Compound & Symmetry & Case & measured & Functional & Result \\
\hline
cesium zinc arsenide (CsZnAs) & P6₃/mmc & - & - & DD-r²SCANH with spin-orbit coupling & calculated E_gap 1.2 eV \\
vanadium trifluoride (VF₃) & R-3c & - & - & GGA-PBE & total magnetic moment per atom 0.5 Bohr magnetons per atom \\
SiO2 & Ima2 & - & SiO2 (P42/mnm): optical gap = 8.75 eV (single crystal, 290 K, optical absorption threshold); SiO2 (phase not stated): density = 2.65 g/cm³ (crystalline) & r²SCAN0 & calculated direct gap Eg^dir 8.50 eV; D_calc 2.16 g cm⁻³ \\
KMn3O6 & Cmcm & - & - & GGA-PBE & ΔEf -1.8 eV atom⁻¹ \\
scandium iridium hydride (ScIr₃H) & Pm-3m & - & - & GGA-PBE & calculated E_gap 0.0 eV \\
sodium lithium silver iodide (NaLiAg₂I₄) & I-4m2 & - & - & r²SCAN & total magnetic moment per atom 0.0 Bohr magnetons per atom \\
gadolinium(III) nitride (GdN) & Fm-3m & - & - & GGA-PBE & G 104 GPa; Young's modulus 253 GPa \\
Ca₃B₂N₄ & Immm & - & - & r²SCANh & total magnetic moment per atom 0.0 Bohr magnetons per atom \\
Ca₂H₃Br & R-3m & - & - & r²SCAN+rVV10 & total magnetic moment per atom 0.0 Bohr magnetons per atom \\
strontium yttrium sulfide (SrY₂S₄) & Cmcm & - & - & r²SCAN & average volume per atom 25 Å3/atom \\
NaYC₂N₄ & C2/m & - & - & r²SCAN & G 19 GPa; Young's modulus 52 GPa \\
ScSeBr & Pmmn & - & - & r²SCAN & r2SCAN electronic dielectric constant 5.80 \\
tantalum osmium silicide (Ta₅OsSi₂) & I4/mcm & - & - & GGA-PBE & average volume per atom 17 Å3/atom \\
Be2(PO4)F & Cc & - & - & r²SCAN & D_calc 2.71 g cm⁻³; cohesive energy of the solid 5.73 eV atom⁻¹ \\
cesium thallium iodide (CsTl₂I₄) & I4/mmm & - & - & r²SCAN+rVV10 & D_calc 5.43 g cm⁻³; energy above the convex hull of competing phases 35 meV atom⁻¹; cohesive energy of the solid 2.52 eV atom⁻¹ \\
lithium nickel cobalt oxide (Li₂Ni₃CoO₈) & Cm & - & - & r²SCAN+U & ΔEf -1.2 eV atom⁻¹ \\
Pb2FeOsO6 & I4/m & - & - & r²SCAN+U & maximum local magnetic moment 3.95 μB; magnetization 0.00 T; FM stabilisation energy against the most favourable competing order -125 meV per magnetic atom \\
BiAgOCl₂ & P2₁/m & - & - & r²SCAN+rVV10 & average volume per atom 19 Å3/atom \\
N₂H₉V₂Cl₅ & Pm & - & - & HSE & Eg (HSE06) 4.24 eV \\
lithium iron oxide (Li₂FeO₃) & C2 & element: Fe & - & r²SCAN & span of ⁵⁷Fe chemical isomer shifts among the iron sites 0.61 mm/s; QS of ⁵⁷Fe 0.33 mm/s \\
Mn₂PN₃ & Cmc2₁ & - & - & HSE & calculated E_gap 3.5 eV \\
LiIn & P63/mmc & - & - & r²SCAN & G 18 GPa; Young's modulus 46 GPa \\
bismuth tellurium bromide (BiTeBr) & P3m1 & - & - & r²SCAN with spin-orbit coupling & CBM Rashba splitting parameter calculated with r²SCAN 2.21 eV Å; fraction of the CBM spin texture along a single axis (r2SCAN) 50 %; overall single-axis fraction of the CBM spin texture (r2SCAN) 50 %; valley splitting at the valence band maximum (r2SCAN) 0.000 meV \\
Cs₂SbIBr₆ & Fm-3m & - & - & HSEsol & total magnetic moment per atom 0.0 Bohr magnetons per atom \\